With r2SCAN+D3(BJ), we obtain for monoclinic B₇InN₈ [#8] an E_form of -0.98 eV atom⁻¹.

Calculations on Mo4FeNiB4 [C2/m] with revPBE yield an electronic density of states near the Fermi level (within about 0.2 eV) of 0.489 states/eV per atom.

With GGA-PBEsol, we obtain for MnFe3 [P4/mmm] an electronic density of states near the Fermi level (within about 0.2 eV) of 1.033 states/eV per atom, a Fermi-surface average of v_F of 2.417 10⁵ m/s, a spin polarization near E_F of 42.35 % and a maximum local spin moment of 2.284 μB.

Calculations on orthorhombic ordered PbZr₀.₅Ti₀.₅O₃ [#25] with WC (remark: doubtful) yield a direction-averaged hole mass m_h (harmonic mean) of 0.511 m₀.

With GGA-PBEsol, we obtain for ScCa2TaO6 [Pmm2] (on the lattice of ScPb2TaO6) (remark: doubtful) an average electron effective mass of 0.91 m₀.

With mBJ, we obtain for orthorhombic Al₂AsB₂N₃ [#25] (at 8 gigapascals) a calculated band-gap energy of 0.95 eV.

When unstrained Fe6Ge6Zr (P6/mmm) is measured, the volume is 13.59 Å³/atom (diffraction). Calculations on hexagonal Fe₆Ge₆Zr [#191] (-2.4% biaxial strain parallel to (11-20)) with MACE-MPA-0 (machine-learned potential) yield a V/N of 13.4 Å^3/atom.

Calculations on monoclinic AsN₃Sc₄ [#8] with GGA-PBEsol yield a direction-averaged hole mass m_h (harmonic mean) of 0.946 m₀.

Calculations on TaN [P63/mmc] with SCAN yield an electronic density of states near the Fermi level (within about 0.2 eV) of 0.235 states/eV per atom.

When unstrained ClCu (F-43m) is measured, the band gap is 3.4 eV (0 K). With GW (G0W0@PBE), we obtain for zinc-blende ClCu (+4.5% strain along [110], no Poisson relaxation) a calculated band-gap energy of 1.37 eV.

With r²SCAN, we obtain for monoclinic B₆N₅P [#8] (+1% biaxial strain parallel to (010)) a cell parameter a of 10.09 Å, a b-axis lattice constant of 2.650 Å, a cell parameter along the c axis of 6.484 Å, a ρ_calc of 3.308 g/cm^3, a nearest-neighbor distance averaged over all atoms of 1.609 Å and a shortest P–neighbor distance in the first coordination shell of 1.797 Å.

With GGA-PBE, we obtain for orthorhombic Al₂CuRu [#67] (sheared by +1.5% between the [010] and [001] axes) an electronic density of states near the Fermi level (within about 0.2 eV) of 0.490 states/eV per atom, an elastic strain energy of 0.757 meV/atom and a shear stress σ_s of 1.195 GPa.

Calculations on a 2D sheet of As₂Te₃ with HSE yield a calculated band-gap energy of 1.01 eV.

Calculations on ZrPtSi [F-43m] (-1% biaxial strain in the (001) plane) with DFT-LDA yield a calculated E_g^dir of 1.820 eV.

With GGA-PBEsol, we obtain for C14 Laves phase BaMg₂ an electronic density of states near the Fermi level (within about 0.4 eV) of 0.847 states/eV per atom.

Calculations on rhombohedral Mn₃RuS₈ [#148] with PET-OMat-S (machine-learned potential) (remark: without LO-TO splitting) yield a highest Γ-point phonon frequency of 402 cm-1.

Calculations on tetragonal Cu₂In₅ [#139] (at 6 gigapascals) with PBE+D3(BJ) yield an electronic density of states near the Fermi level (within about 0.2 eV) of 0.417 states/eV per atom.

With GGA-PBE, we obtain for monoclinic FeNiP [#6] (+2% biaxial strain parallel to (010)) an electronic density of states near the Fermi level (within about 0.2 eV) of 0.448 states/eV per atom, a spin polarization near E_F of -54.85 %, a maximum local spin moment of 2.056 μB and a mean in-plane stress σ_∥ (positive = tensile) of 5.434 GPa.

Calculations on monoclinic ordered HfS₁.₂₅Te₀.₂₅Se₀.₅ [#8] with r²SCAN yield a V/N of 25.1 Å^3/atom.

With GGA-PBE, we obtain for trigonal ordered InP₀.₅Sb₀.₅ [#156] (P3m1-type order, 12% pairs of dissimilar atoms) a V/N of 31.3 Å^3/atom.

Experimentally, CdCu2SiTe4 (I-42m) has a density of 5.86 g/cm³ (stannite, 300 K, X-ray) and a = 6.11, c = 11.811 Å (stannite, 300 K). With GGA-PBE, we obtain for tetragonal CdCu₂SiTe₄ [#121] a ρ_calc of 5.603 g/cm^3, a nearest-neighbor distance averaged over all atoms of 2.622 Å, a cell parameter a of 6.208 Å, a cell parameter along the c axis of 11.97 Å and a ⟨d⟩ from the Si site to its 4 NNs of 2.582 Å.

With PET-OMat-S+D3(BJ) (machine-learned potential), we obtain for hexagonal ordered InSe₀.₇₅S₀.₂₅ [#187] a bulk modulus K of 28 GPa.

With r2SCAN+D3(BJ), we obtain for monoclinic ordered W₀.₅Mo₀.₅SSe [#6] (-3% biaxial strain parallel to (001)) (remark: doubtful) an average electron effective mass of 0.49 m₀.

Calculations on anti-ReO3 Cu₃N (uniaxially strained by -1.2% along [001]) with PET-MAD-S 1.6 (machine-learned potential) yield an elastic strain energy of 1.648 meV/atom and a uniaxial tensile stress (negative in compression) of -3.321 GPa.